| crystal | space group | case | theory | volume [Å³/atom] | observed |
|---|---|---|---|---|---|
| defect chalcopyrite ZnIn2Te4 | - | biaxially strained by +0.5% in the (001) plane | LDA | 32 | - |
| PbSiPAs | R3m | at 4 GPa | LDA | 21 | - |
| K3Re2OBr10 | I4/mmm, tetragonal | under uniaxial strain of -3% in the [001] direction | MACE-MPA-0 (machine-learned potential) | 33 | - |
| rock-salt ScN | Fm-3m, cubic | under uniaxial strain of -1.2% in the [110] direction | PBEsol | 11 | unstrained ScN (Fm-3m): volume 10.94 Å³/atom (diffraction) |
| CoAgAl | P3m1, trigonal | biaxially strained by +2.4% in the (0001) plane | PBE | 15 | - |
| chalcopyrite CuGaTe2 | I-42d | +1.6% biaxial strain in the (001) plane | PET-OMAD-S (machine-learned potential) | 27 | - |
| cubic perovskite CaTiO3 | - | - | PBE | 12 | CaTiO3 (Pnma): volume 11.17 Å³/atom (diffraction) |
| Cs2BaSnI6 | P4/m, tetragonal | biaxially strained by -0.5% in the (001) plane | PBEsol | 49 | - |
| Li2NbSbO6 | R3, rhombohedral | - | SevenNet-0 (machine-learned potential) | 12 | - |
| rock-salt TiC | Fm-3m, cubic | pressurized to 5 GPa | r²SCAN | 10 | TiC (Fm-3m) at ambient pressure: volume 10.13 Å³/atom (diffraction) |
| WMo3O12 | Pm, monoclinic | - | r2SCAN+rVV10 | 12 | - |
| Ru | - | biaxially strained by +0.5% in the (0001) plane | PBEsol | 13 | unstrained Ru (P63/mmc): volume 13.55 Å³/atom (diffraction) |